Simulation summary

Formula	Symmetry	System	experiment	Method	Remark	Result
AgKSe₄TaTl	I222	in the KTlInTaSe₄ lattice	-	PBEsol	doubtful	average high-frequency dielectric constant 7.390; polarization-averaged long-wavelength refractive index 2.719
AgH₃N₃C₃O₃Cl	R3m	-	-	AM05	-	average high-frequency dielectric constant 2.784; polarization-averaged long-wavelength refractive index 1.669; birefringence n∥ − n⊥ relative to the optic axis -0.248
HNaO	Cmc2₁	-	HNaO (orthorhombic, Cmcm): refractive index 1.47 (at 589 nm, middle principal value)	LDA	-	average high-frequency dielectric constant 2.471; polarization-averaged long-wavelength refractive index 1.572
Bi₂K₂MgSr	P4̄m2	-	-	PBEsol	doubtful	average high-frequency dielectric constant 8.915; polarization-averaged long-wavelength refractive index 2.986
AuGaSe2	P42/m	-	-	PBEsol	-	average high-frequency dielectric constant 5.843; polarization-averaged long-wavelength refractive index 2.417; birefringence n∥ − n⊥ relative to the optic axis 0.197
FH₄N-III	-	-	FH4N (solid, P63mc): refractive index 1.315 (at 589 nm, hexagonal)	r2SCAN	-	average high-frequency dielectric constant 2.380; polarization-averaged long-wavelength refractive index 1.543; birefringence n∥ − n⊥ relative to the optic axis 0.000
BaLi₂Se₂SnTe₂	Fmm2	-	-	PBEsol	doubtful	average high-frequency dielectric constant 7.201; polarization-averaged long-wavelength refractive index 2.683
CaS₃	Aea2	-	-	PBEsol	doubtful	average high-frequency dielectric constant 6.901; polarization-averaged long-wavelength refractive index 2.627
SnSi3O8	P3	-	-	PBEsol	-	average high-frequency dielectric constant 2.347; polarization-averaged long-wavelength refractive index 1.532; birefringence n∥ − n⊥ relative to the optic axis -0.010
MgZn5O6	P-3m1	+0.5% uniaxial strain along [0001]	-	PBEsol	doubtful	average high-frequency dielectric constant 4.987; polarization-averaged long-wavelength refractive index 2.233
Pb2ZnSSe2	Imm2	-	-	PBEsol	doubtful	average high-frequency dielectric constant 12.96; polarization-averaged long-wavelength refractive index 3.600
α-P₂Zn	-	(001) in-plane biaxial strain of +1%	unstrained P2Zn (P41212): refractive index 3.115 (single crystal, at 632.8 nm, along c, 293 K)	r2SCAN+D3(BJ)	-	average high-frequency dielectric constant 9.002; polarization-averaged long-wavelength refractive index 3.000
CdHgZn2S4	Cm	-	-	PBEsol	doubtful	average high-frequency dielectric constant 7.028; polarization-averaged long-wavelength refractive index 2.651
Cl₅Cs₂ITh	I4mm	-	-	AK13	-	average high-frequency dielectric constant 2.466; polarization-averaged long-wavelength refractive index 1.571; birefringence n∥ − n⊥ relative to the optic axis 0.028
CdS₂Zn	P4̄m2	-	-	PBEsol	-	average high-frequency dielectric constant 6.283; polarization-averaged long-wavelength refractive index 2.507
InGaP2	Cmmm	-	-	PBEsol	doubtful	average high-frequency dielectric constant 10.26; polarization-averaged long-wavelength refractive index 3.203
CaSnS2	P4/mmm	-	-	HLE16	doubtful	average high-frequency dielectric constant 11.24; polarization-averaged long-wavelength refractive index 3.352
Li₂NaO₄Ta	C2/m	-	-	r2SCAN	-	average high-frequency dielectric constant 3.447; polarization-averaged long-wavelength refractive index 1.857
MgPbSSe	P4̄m2	-	-	PBEsol	doubtful	average high-frequency dielectric constant 6.540; polarization-averaged long-wavelength refractive index 2.557
O₄SiTi	Cmmm	-	-	LDA	doubtful	average high-frequency dielectric constant 5.726; polarization-averaged long-wavelength refractive index 2.393
Zn4S2SeTe	Pm	+1.6% uniaxial strain along [100], other dimensions held	-	PBEsol	doubtful	average high-frequency dielectric constant 7.175; polarization-averaged long-wavelength refractive index 2.679
Cd₄S₃Se	Amm2	-	CdSe0.25S0.75 (alloy, P63mc): refractive index 2.32 (film, transmission)	r2SCAN	-	average high-frequency dielectric constant 5.394; polarization-averaged long-wavelength refractive index 2.323
As₂SSe₃Sr	P1	-	-	r2SCAN	-	average high-frequency dielectric constant 7.064; polarization-averaged long-wavelength refractive index 2.658
AgCd₂GaS₂Se₂	Fmm2	-	-	PBEsol	doubtful	average high-frequency dielectric constant 7.913; polarization-averaged long-wavelength refractive index 2.813
Br₂F₄Rb₂Te	I4/mmm	-	-	LDA	-	average high-frequency dielectric constant 3.036; polarization-averaged long-wavelength refractive index 1.742; birefringence n∥ − n⊥ relative to the optic axis 0.540
Mg2GeO4	Cmc21	at 5 GPa	Mg2GeO4 (spinel, Fd-3m) at ambient pressure: refractive index 1.768 (at 589 nm)	N12	-	average high-frequency dielectric constant 3.425; polarization-averaged long-wavelength refractive index 1.851
Sr2As2O2Te2Se	C2/m	-	-	AK13	-	average high-frequency dielectric constant 12.38; polarization-averaged long-wavelength refractive index 3.518
Lu₂Se₄Sr	Fd3̄m	-	-	r2SCAN+D3(BJ)	-	average high-frequency dielectric constant 5.114; polarization-averaged long-wavelength refractive index 2.261; birefringence n∥ − n⊥ relative to the optic axis 0.000
RbSiH3	P21/m	-	-	PBEsol	-	average high-frequency dielectric constant 3.990; polarization-averaged long-wavelength refractive index 1.997
Al₂Ba₂O₅	I4̄2m	-	-	PBEsol	-	average high-frequency dielectric constant 3.955; polarization-averaged long-wavelength refractive index 1.989; birefringence n∥ − n⊥ relative to the optic axis 0.001
Ge₅HfN₈	I4̄	-	-	r2SCAN+D3(BJ)	-	average high-frequency dielectric constant 5.642; polarization-averaged long-wavelength refractive index 2.375
Ca₂SeTe₃Zn₂	Cm	-	-	PBEsol	doubtful	average high-frequency dielectric constant 7.952; polarization-averaged long-wavelength refractive index 2.820